First-principles data

crystal	space group	case	expt.	method	remark	average volume per atom [Å^3/atom]
rhombohedral Mg3Zn2S4Se	R3m, #160	-	-	GGA-PBEsol	-	21.8
Sb3Te4	R-3m	at 3 GPa	-	rev-vdW-DF2	-	30.4
trigonal AlGaNSb	P3m1, #156	-	-	LDA	-	18.2
HfV3In2C2	P3m1	-	-	GGA-PBEsol	-	14.0
rhombohedral Be2KBO3F2	R32, #155	R32 phase prior to relaxation	volume = 11.78 Å³/atom (diffraction)	SevenNet-l3i5+D3(BJ) (machine-learned potential)	-	11.8
HfMoSn2S8	C2/m	-0.8% biaxial strain in the (001) plane	-	PET-OMAD-S (machine-learned potential)	-	22.0
scheelite-type MoCaO4	-	biaxially strained by +1.6% in the (100) plane	unstrained MoCaO4 (I41/a): volume = 12.99 Å³/atom (298 K, diffraction)	HSE	-	13.4
monoclinic V-Ta-Mo compound V2Ta2Mo3	C2/m, #12	-	-	SCAN+rVV10	doubtful: the cell isn't fully relaxed	15.4